Calculated properties

Calculations on SnNb2O4 (Pmma) with r2SCAN yield a volume of 14.1 Å³ per atom.

With r2SCAN, we obtain for In2AsP (I-42d) a volume of 27.1 Å³ per atom.

Calculations on Bi10Cu11Sb2S23 (No. 6) with r2SCAN yield a volume of 22.6 Å³ per atom.

Calculations on Al2Si2O7 (C2/m) with r2SCAN yield a volume of 9.8 Å³ per atom.

Calculations on NaLiO (Pnma) with r2SCAN yield a volume of 9.7 Å³ per atom.

With r2SCAN, we obtain for Y12Co35AuB24 (No. 65) a volume of 10.9 Å³ per atom.

Calculations on Bi3O4Cl (No. 197) with r2SCAN yield a volume of 19.0 Å³ per atom. When Bi3O4Cl (C2/c) is measured, the volume is 18.66 Å³/atom (293 K, diffraction).

Calculations on HfPt5Bi2 (No. 139) with r2SCAN yield a volume of 20.4 Å³ per atom.

Calculations on Mn2Co5Ir13 (No. 8) with r2SCAN yield a volume of 13.5 Å³ per atom.

Calculations on Mo3S4 (R-3) (no spin) with r2SCAN yield a volume of 19.3 Å³ per atom. In experiments on Mo3S4 (R-3), the volume is 18.99 Å³/atom (diffraction).

With r2SCANh, we obtain for Lu12AuTa3O26(O2) (No. 3) a volume of 12.9 Å³ per atom.

Calculations on GaAl2Si2As3 (No. 31) with r2SCAN yield a volume of 22.2 Å³ per atom.

With r2SCAN+rVV10, we obtain for TiTe2 (P-3c1) a volume of 29.0 Å³ per atom. When TiTe2 (P-3m1) is measured, the volume is 26.76 Å³/atom (diffraction).

Calculations on Hf (P6/mmm) with r2SCAN yield a volume of 22.1 Å³ per atom. Experimentally, Hf (P63/mmc) has a volume of 22.35 Å³/atom (diffraction).

With r2SCAN, we obtain for BaMgSiO4 (No. 198) a volume of 16.0 Å³ per atom.

With r2SCAN+rVV10, we obtain for Bi2CdO4 (No. 14) a volume of 16.5 Å³ per atom. Experimentally, Bi2CdO4 (I41/amd) has a volume of 17.49 Å³/atom (293 K, diffraction).

Calculations on Ba5Sc2Ti2O11F2 (No. 139) with r2SCAN yield a volume of 14.4 Å³ per atom.

With r2SCAN, we obtain for Pb2Zr9N8 (No. 164) a volume of 14.7 Å³ per atom.

Calculations on Ta2NbO7F (No. 65) with r2SCAN yield a volume of 14.2 Å³ per atom.

Calculations on VFe (No. 221) with r2SCAN yield a volume of 12.6 Å³ per atom. As measured, it has a volume of 12.32 Å³/atom (diffraction).

Calculations on CsScPt3 (No. 164) with r2SCAN+rVV10 yield a volume of 35.8 Å³ per atom.

Calculations on GeW2O6 (P42/mnm) with r2SCAN yield a volume of 10.5 Å³ per atom.

With r2SCAN, we obtain for Pd4B (Fdd2) a volume of 13.7 Å³ per atom.

Calculations on HfPt5Ga2 (I4/mmm) with r2SCAN yield a volume of 15.4 Å³ per atom.

Calculations on CsZr9N12 (No. 12) with r2SCAN+rVV10 yield a volume of 16.2 Å³ per atom.

Calculations on NiSnF8 (No. 44) with r2SCAN+rVV10 yield a volume of 11.9 Å³ per atom.

Calculations on Ba13W10O39 (R-3m) with r2SCAN yield a volume of 13.9 Å³ per atom.

Calculations on Ti5Os8Ge3 (No. 221) with r2SCAN yield a volume of 14.2 Å³ per atom.

With r2SCAN+rVV10, we obtain for Sn3O2F2 (No. 43) a volume of 19.1 Å³ per atom.

With r2SCAN+rVV10, we obtain for Ba7Ti8O24 (No. 221) a volume of 12.8 Å³ per atom.

With r2SCAN, we obtain for Ta7In2C6 (No. 164) a volume of 13.1 Å³ per atom.

Calculations on Tl2WO6 (No. 150) with r2SCAN+U yield a volume of 13.3 Å³ per atom.